Calculated properties

Formula  Space group  Case  Theory  Average volume per atom [Å³ per atom]  measured
InGaAlN3  #156  ε_biax = -0.75% in the (0001) plane  GGA-PBEsol  12.2  -
Zn8S7Se  P3m1  +1% uniaxial strain along [0001]  PET-OMAD-S (machine-learned potential)  19.7  -
LaYAl2O6  #155  ε_biax = +0.8% in the (0001) plane  GGA-PBEsol  10.6  -
Sc2AlN3  #164  P3m1-ordered, unlike-pair fraction 17%  r²SCAN  10.3  -
YGaN2  P3m1  +2.4% biaxial strain in the (0001) plane  GGA-PBE  15.5  -
Sr2MgWO6  #87  ε_biax = -1% in the (001) plane  PET-OMat-S (machine-learned potential)  12.7  -
cubic PbTiO3  #221  -  optB88-vdW  12.6  PbTiO3 (P4mm): volume = 12.62 Å³/atom (298 K, diffraction)
ordered MoSe0.5Te1.5  #187  ε_biax = -0.5% in the (0001) plane  rev-vdW-DF2  23.9  -
SiSe2  #136  -  GGA-PBEsol  21.0  SiSe2 (Ibam): volume = 28.28 Å³/atom (diffraction)
W4MnFeB4  P4/m  -  GGA-PBEsol  10.4  -
rock-salt InN  Fm-3m  -  LDA  12.2  InN (P63mc): volume = 15.39 Å³/atom (diffraction)
ScAlO3  #140  -  GGA-PBEsol  9.3  ScAlO3 (Pnma): volume = 9.30 Å³/atom (diffraction)